First-principles data

With r2SCAN+rVV10, we obtain for ScIn3N4 (Cm) a theoretical band gap of 1.05 eV.
With HSE06+D3, we obtain for orthorhombic CdAsP (I2<sub>1</sub>2<sub>1</sub>2<sub>1</sub>, no. 24) a theoretical band gap of 1.20 eV.
Calculations on Lu6In5AlO18 (Cm) with r2SCANh yield a theoretical band gap of 3.38 eV.
Calculations on BiNbO4 (Pnna) with DD-RSH-CAM with spin-orbit coupling yield a theoretical band gap of 4.81 eV. In experiments on BiNbO4 (Pnna), the band gap is 3.08 eV (powder, diffuse reflectance).
With r2SCANh, we obtain for A-lanthana a theoretical band gap of 5.04 eV. When it is measured, the band gap is 6.0 eV (approximate).
With HSE06, we obtain for monoclinic Ca<sub>2</sub>Pb<sub>3</sub>O<sub>8</sub> (C2/m, no. 12) a theoretical band gap of 2.47 eV.
Calculations on cubic Cd<sub>6</sub>SnO<sub>8</sub> (Fm-3m, no. 225) with HSE06 yield a theoretical band gap of 1.44 eV.
Calculations on tetragonal Cu<sub>2</sub>SeBr (I-42d, no. 122) with HSE06+D3 yield a theoretical band gap of 0.00 eV.
Calculations on Al2Si2O7 (C2/c) with HSE06 yield a theoretical band gap of 7.26 eV.
With HSE06, we obtain for rhombohedral SmGaTe<sub>2</sub> (R-3m, no. 166) (remark: 4f levels left out) a theoretical band gap of 0.15 eV.
Calculations on tetragonal Sc<sub>4</sub>FeAl<sub>3</sub> (P4/mmm, no. 123) with r2SCAN yield a theoretical band gap of 0.00 eV.
With G0W0 with spin-orbit coupling, we obtain for orthorhombic Ca<sub>2</sub>CdS<sub>3</sub> (Fdd2, no. 43) a theoretical band gap of 4.30 eV.
With DD-r2SCANH, we obtain for orthorhombic AlSiCN (Pmn2<sub>1</sub>, no. 31) a theoretical band gap of 4.63 eV.
With r2SCAN, we obtain for rhombohedral K<sub>4</sub>CaF<sub>6</sub> (R-3c, no. 167) a theoretical band gap of 7.08 eV.
With r2SCAN, we obtain for orthorhombic ZnInON (Pca2<sub>1</sub>, no. 29) a theoretical band gap of 0.52 eV.
With HSE06, we obtain for monoclinic Sn<sub>2</sub>OF<sub>5</sub> (C2/m, no. 12) a theoretical band gap of 3.55 eV.
Calculations on hexagonal CdTi<sub>4</sub>N<sub>3</sub> (P6<sub>3</sub>/mmc, no. 194) with HSE06 yield a theoretical band gap of 0.00 eV.
Calculations on orthorhombic InAsO<sub>3</sub> (Pnma, no. 62) with HSE06 yield a theoretical band gap of 3.38 eV.
Calculations on tetragonal barium molybdate with G0W0 with spin-orbit coupling yield a theoretical band gap of 6.60 eV. Experiment gives it an optical gap of 4.5 eV (scheelite, powder, ball-milled 5 h at 500 rpm, crystallite size 24 nm, UV-Vis absorption).
With DD-r2SCANH with spin-orbit coupling, we obtain for rhombohedral ordered In<sub>1.5</sub>Al<sub>0.5</sub>O<sub>3</sub> (R-3, no. 148) a theoretical band gap of 4.51 eV.
With HSE06, we obtain for orthorhombic Zn<sub>2</sub>AlO<sub>2</sub>N (Cmc2<sub>1</sub>, no. 36) a theoretical band gap of 3.04 eV.
With HSE06, we obtain for alpha-PbO (P4/nmm) a theoretical band gap of 1.90 eV. In experiments on it, the band gap is 1.92 eV (α-PbO litharge, tetragonal).
With r2SCAN, we obtain for hexagonal NaZnP (P6<sub>3</sub>/mmc, no. 194) a theoretical band gap of 1.64 eV.
With r2SCANh, we obtain for monoclinic Cu<sub>16</sub>Zn<sub>8</sub>Sn<sub>7</sub>GeS<sub>32</sub> (Cm, no. 8) a theoretical band gap of 1.20 eV.